Computed values

| formula | symmetry | case | theory | remark | result | lab value |
|---|---|---|---|---|---|---|
| TaB (tantalum monoboride) | Fm-3m | on the lattice of TaC | rev-vdW-DF2 | - | density of electronic states g(E) within roughly 0.2 eV on either side of the Fermi level 0.173 states/eV per atom; Fermi-surface average of v_F 6.733 10⁵ m/s | - |
| Ru2CoIrSi8 | R3m | at 3 GPa | PBEsol | - | density of electronic states g(E) within roughly 0.4 eV on either side of the Fermi level 0.403 states/eV per atom | - |
| ZrTiSe4 | P2/m | -1.5% biaxial strain in the (100) plane | PBEsol | - | calculated band gap 0.00 eV | - |
| ZrSnS4 | P2/m | at 1 GPa | LDA | - | frequency of the lowest Γ-point optical mode (negative values denote imaginary frequencies) 46.91 cm-1 | - |
| SnSi5 | Cmc21 | - | LDA | - | volume per atom 22.9 Å³/atom | - |
| Mo2Ru2CN3 | P3m1 | at 12 GPa | r²SCAN | - | volumetric strain -4.566 % | - |
| MgHgO2 | Pmn21 | - | SevenNet-0 (machine-learned potential) | - | ΔH_f -1.41 eV/atom | - |
| TlAlPAs | Pmm2 | - | r²SCAN | - | electron effective mass m* 0.05 m_e | - |
| D022 tantalum trialuminide | I4/mmm | +1% uniaxial strain along [001] | vdW-DF-C09 | - | volume per atom 15.9 Å³/atom | unstrained TaAl3 (I4/mmm): volume 15.75 Å³/atom (293 K, diffraction) |
| Cd5HgS2Se4 | P3m1 | +0.8% biaxial strain in the (0001) plane | HSE06@PBE | - | calculated minimum direct band gap 1.046 eV | - |
| Ni3Fe3Sn2 | P-6m2 | - | revTPSS | - | density of electronic states g(E) within roughly 0.2 eV on either side of the Fermi level 0.829 states/eV per atom; electron spin polarization in an energy window around E_F -39.36 %; highest spin magnetic moment among all atomic sites 2.305 μB | - |
| Ta2O5 (tantalum pentoxide) | Cmmm | - | HSE06@PBE | - | calculated minimum direct band gap 4.578 eV | Ta2O5 (Amm2): band gap 4.0 eV (powder, diffuse reflectance) |
| BaTiO3 (barium titanate) | Pm-3m | on the lattice of BaTaO3 | PBE | - | B_0 124 GPa | unstrained BaTiO3 (cubic perovskite, Pm-3m): bulk modulus 200 GPa |
| ZrWC | P3m1 | - | PBEsol | - | density of electronic states g(E) within roughly 0.2 eV on either side of the Fermi level 0.549 states/eV per atom; Fermi-surface average of v_F 2.074 10⁵ m/s | - |
| B1 sodium iodide | - | - | GW (G0W0@PBE) | - | calculated band gap 5.55 eV | band gap 5.8 eV |
| PbCdSeTe | R3m | - | PET-OMat-S (machine-learned potential) | without LO-TO splitting | highest Γ-point phonon frequency 127 cm-1 | - |
| argutite (germanium dioxide) | - | +2.4% biaxial strain in the (001) plane, other dimensions held | MACE-MPA-0 (machine-learned potential) | without LO-TO splitting | highest Γ-point phonon frequency 729 cm-1 | unstrained GeO2 (rutile, P42/mnm): highest zone-centre phonon 870 cm⁻¹ (single crystal, B2g, Raman) |
| zinc-blende indium arsenide | F-43m | -2% biaxial strain in the (001) plane | PBE+D3 | - | calculated band gap 0.00 eV | unstrained InAs (F-43m): band gap 0.35 eV (298 K) |
| Mn2S3 (manganese(III) sulfide) | R-3c | - | PET-OMat-S (machine-learned potential) | - | ΔH_f -0.58 eV/atom | - |
| CdZn4O5 | I-4m2 | on the lattice of MgZn4O5 | LAK | doubtful | hole effective mass (harmonic mean over directions) 0.539 m_e | - |
| In3La3TlGa2 | P-6 | - | PET-OMAD-S (machine-learned potential) | - | ΔH_f -0.54 eV/atom | - |
| ZrMoSe4 | P-6m2 | - | GFN1-xTB (tight binding) | doubtful: it relaxed to a cell whose proportions differ from the given one's by over 8% | elastic tensor component C33 67.16 GPa; elastic tensor component C44 4.04 GPa; Hill-averaged Poisson ratio 0.344 | - |
| GeSiO4 | I41/amd | - | r²SCAN | - | hole effective mass (harmonic mean over directions) 1.520 m_e | - |
| InGa2Al3N6 | P3m1 | - | PET-OMAD-S (machine-learned potential) | - | ΔH_f -0.90 eV/atom | - |